DFT results

At the r2SCAN level, CaTe2 (I4/mcm) (remark: without LO-TO splitting) shows a highest Γ-point phonon frequency of 183 cm-1. According to HSE06, Mg3Au2Cu (Cmmm) (remark: without LO-TO splitting) has a highest Γ-point phonon frequency of 273 cm-1. According to HSE03, ScNi4Ga (Cmmm) (remark: without LO-TO splitting) has a highest Γ-point phonon frequency of 357 cm-1. At the r2SCAN level, TiGe3O8 (P2/m) (remark: without LO-TO splitting) shows a highest Γ-point phonon frequency of 844 cm-1. According to HSE06, ordered PbGe0.25Sn0.75 (P-43m) (remark: without LO-TO splitting) has a highest Γ-point phonon frequency of 173 cm-1. According to PET-OMat-S (machine-learned potential), FeGa (Pm-3m) (remark: without LO-TO splitting) has a highest Γ-point phonon frequency of 251 cm-1. At the PBEsol level, NbRhGe (F-43m) (uniaxial strain ∥ [110]: +1.5%, transverse dimensions constant) (remark: without LO-TO splitting) shows a highest Γ-point phonon frequency of 243 cm-1. According to r2SCAN, ScTiNi4 (F-43m) (remark: without LO-TO splitting) has a highest Γ-point phonon frequency of 372 cm-1. In experiments on SrO (Fm-3m), the highest zone-centre phonon is 227 cm⁻¹ (infrared dielectric response). According to HISS, zinc-blende SrO (F-43m) (remark: without LO-TO splitting) has a highest Γ-point phonon frequency of 331 cm-1. At the PBEsol level, MgZrFe4 (F-43m) (remark: without LO-TO splitting) shows a highest Γ-point phonon frequency of 340 cm-1. At the PET-OMAD-S (machine-learned potential) level, HfSi4C3Ge2 (Cm) (remark: without LO-TO splitting) shows a highest Γ-point phonon frequency of 830 cm-1. According to PBEsol, YTaAl (P4/nmm) (remark: without LO-TO splitting) has a highest Γ-point phonon frequency of 300 cm-1. Experiment gives TiFeO3 (ilmenite, R-3) a highest zone-centre phonon of 681.7 cm⁻¹ (300 K, Raman spectroscopy). At the PBEsol level, TiFeO3 (R3c) (remark: without LO-TO splitting) shows a highest Γ-point phonon frequency of 637 cm-1. According to PBEsol, ordered Ba2Zn0.5Cd0.5 (Cmmm) ((001) in-plane biaxial strain of -1.5%) (remark: without LO-TO splitting) has a highest Γ-point phonon frequency of 103 cm-1. At the r2SCAN level, Ga4AlAs2Bi3 (Imm2) (remark: without LO-TO splitting) shows a highest Γ-point phonon frequency of 325 cm-1. At the r2SCAN level, Ba4BiAs3O10 (P1) (on the lattice of Ba4BiSb3O10) (remark: without LO-TO splitting) shows a highest Γ-point phonon frequency of 718 cm-1. According to SG4, In2Ga2AsSb3 (Pmm2) (remark: without LO-TO splitting) has a highest Γ-point phonon frequency of 221 cm-1. At the PET-OMAD-S (machine-learned potential) level, TaNb2AsBi2 (Imm2) (remark: without LO-TO splitting) shows a highest Γ-point phonon frequency of 241 cm-1. According to PET-OMAD-S (machine-learned potential), MoPt2-type WPt2 (uniaxial [100] strain of -2.25%) (remark: without LO-TO splitting) has a highest Γ-point phonon frequency of 187 cm-1. According to HSE06, Ta5Mo (P4/mmm) (remark: without LO-TO splitting) has a highest Γ-point phonon frequency of 210 cm-1. At the r2SCAN level, Ru2Rh4In5Ga (I4mm) (uniaxial [110] strain of +3%) (remark: without LO-TO splitting) shows a highest Γ-point phonon frequency of 231 cm-1. According to PBEsol, monoclinic Cu2SiS3 (Cc) (shear strain of +3.6% between the [010] and [100] directions) (remark: without LO-TO splitting) has a highest Γ-point phonon frequency of 544 cm-1. According to HISS, HfPdAl2 (P4/mmm) (remark: without LO-TO splitting) has a highest Γ-point phonon frequency of 332 cm-1. According to SevenNet-l3i5 (machine-learned potential), NiCuIn (Amm2) (remark: without LO-TO splitting) has a highest Γ-point phonon frequency of 276 cm-1.